Ga3YN4 (space group P-43m) by PET-MAD-S 1.6 (machine-learned potential) => volume per atom 12.9 Å³ per atom
cubic Te (space group No. 221), at 4 GPa by DFT (PBEsol) => volume per atom 29.3 Å³ per atom [experimental value: Te (P3121) at ambient pressure: volume = 33.94 Å³/atom (diffraction)]